{"compound": "N", "space_group": "No. 205", "method": "r²SCAN+D3(BJ)", "V/N [Å³ per atom]": 19.7}
{"compound": "Fe₂Si₈As₃P₅", "space_group": "No. 1", "system": "P1 site ordering, fraction of unlike pairs = 58%", "method": "r2SCAN meta-GGA", "V/N [Å³ per atom]": 16.6}
{"compound": "Ag2InSeS2", "space_group": "Cc", "method": "MACE-MPA-0 (machine-learned potential)", "V/N [Å³ per atom]": 25.8}
{"compound": "VRbN₂", "space_group": "No. 227", "method": "SCAN+rVV10", "V/N [Å³ per atom]": 17.4}
{"compound": "ordered Hf₀.₇₅Zr₀.₂₅Ru", "space_group": "No. 47", "method": "r2SCAN meta-GGA", "V/N [Å³ per atom]": 17.0}
{"compound": "PtHfGe", "space_group": "No. 62", "system": "(010)-plane biaxial strain: +1.5%", "method": "DFT (PBEsol)", "V/N [Å³ per atom]": 16.8}
{"compound": "TaLaSbO₆", "space_group": "No. 149", "method": "SevenNet-l3i5 (machine-learned potential)", "V/N [Å³ per atom]": 15.0}
{"compound": "SnTaO3", "space_group": "C2", "system": "-0.8% biaxial strain in the (100) plane", "method": "PET-OMat-S (machine-learned potential)", "V/N [Å³ per atom]": 17.2, "experiment": "unstrained SnTaO3 (Pm-3m): volume 11.68 Å³/atom (diffraction)"}
{"compound": "InB₃P₃As", "space_group": "No. 8", "system": "(001)-plane biaxial strain: -0.5%", "method": "r2SCAN meta-GGA", "V/N [Å³ per atom]": 15.3}
{"compound": "CuAu-ordered InGaP2", "space_group": "P-4m2", "method": "GFN1-xTB (tight binding)", "V/N [Å³ per atom]": 24.1}
{"compound": "Nb₃Si₅C₈", "space_group": "No. 156", "system": "6 GPa", "method": "optPBE-vdW", "V/N [Å³ per atom]": 11.7}
{"compound": "LuAl2Ga6", "space_group": "P6/mmm", "method": "r2SCAN meta-GGA", "V/N [Å³ per atom]": 17.7}
{"compound": "ZnCdBeSe₃", "space_group": "No. 44", "system": "[010] axis strained uniaxially by -1.2%", "method": "DFT (PBEsol)", "V/N [Å³ per atom]": 22.0}
{"compound": "cinnabar (HgS)", "space_group": "P3221", "system": "-1.5% biaxial strain in the (11-20) plane", "method": "DFT-LDA", "V/N [Å³ per atom]": 20.9, "experiment": "unstrained HgS (P3221): volume 23.55 Å³/atom (diffraction)"}
{"compound": "C₃₂H₂₆N₂O₄", "space_group": "No. 2", "method": "r²SCAN+D3(BJ)", "remark": "doubtful: the cell isn't fully relaxed", "V/N [Å³ per atom]": 8.6, "experiment": "volume 8.84 Å³/atom (150 K, diffraction)"}
{"compound": "Rh2Co", "space_group": "C2/m", "system": "+1.5% uniaxial strain along [010]", "method": "DFT (PBEsol)", "V/N [Å³ per atom]": 12.8}
{"compound": "CuV₃Hf₂", "space_group": "No. 166", "method": "DFT (PBEsol)", "V/N [Å³ per atom]": 15.5}
{"compound": "CoMo₁₅", "space_group": "No. 221", "system": "[111] axis strained uniaxially by -0.75%", "method": "EAM (force field)", "V/N [Å³ per atom]": 15.4}
{"compound": "InAlAg₂S₂Te₂", "space_group": "No. 5", "method": "r2SCAN meta-GGA", "V/N [Å³ per atom]": 27.3}
{"compound": "Al₃Ni₃Ru₂Si₂", "space_group": "No. 38", "system": "(001)-plane biaxial strain: +3%", "method": "r²SCAN+rVV10+SOC", "V/N [Å³ per atom]": 12.3}
{"compound": "In3Y4BN8", "space_group": "P3m1", "system": "at 10 GPa", "method": "SevenNet-l3i5 (machine-learned potential)", "V/N [Å³ per atom]": 15.1}
{"compound": "WSrPO₂", "space_group": "No. 123", "system": "4 GPa", "method": "mBEEF", "V/N [Å³ per atom]": 15.2}
{"compound": "Tl-2212 (Tl₂Cu₂CaBa₂O₈)", "system": "16 GPa", "method": "PET-MAD-S 1.6 (machine-learned potential)", "V/N [Å³ per atom]": 13.0, "experiment": "Tl2Cu2CaBa2O8 (I4/mmm) at ambient pressure: volume 14.52 Å³/atom (diffraction)"}
{"compound": "PtRh₃Ca₂", "space_group": "No. 166", "system": "7.5 GPa", "method": "PET-OMat-S (machine-learned potential)", "V/N [Å³ per atom]": 17.3}
{"compound": "Ta₅Se₄", "space_group": "No. 87", "method": "HSE06 hybrid DFT", "V/N [Å³ per atom]": 18.4}
{"compound": "BaAuAg", "space_group": "C2/m", "method": "r2SCAN meta-GGA", "V/N [Å³ per atom]": 28.9}
{"compound": "AlZrHf", "space_group": "No. 194", "method": "HSE06 hybrid DFT", "V/N [Å³ per atom]": 20.2}
{"compound": "MgGaInO₄", "space_group": "No. 160", "method": "HSE06 hybrid DFT", "V/N [Å³ per atom]": 11.6}
{"compound": "CO₂", "space_group": "No. 62", "system": "1.5 GPa", "method": "rev-vdW-DF2", "V/N [Å³ per atom]": 12.7, "experiment": "CO2 (Pa-3) at ambient pressure: volume 14.82 Å³/atom (150 K, diffraction)"}
{"compound": "In2Ga5P7", "space_group": "R3m", "system": "+3% uniaxial strain along [0001]", "method": "DFT (PBEsol)", "V/N [Å³ per atom]": 21.9}
{"compound": "Pb3CdTe4", "space_group": "R-3m", "method": "GFN1-xTB (tight binding)", "V/N [Å³ per atom]": 29.8}
{"compound": "CoIr₅Ta₂", "space_group": "No. 38", "system": "(001)-plane biaxial strain: +0.5%", "method": "PET-OMat-S (machine-learned potential)", "V/N [Å³ per atom]": 14.8}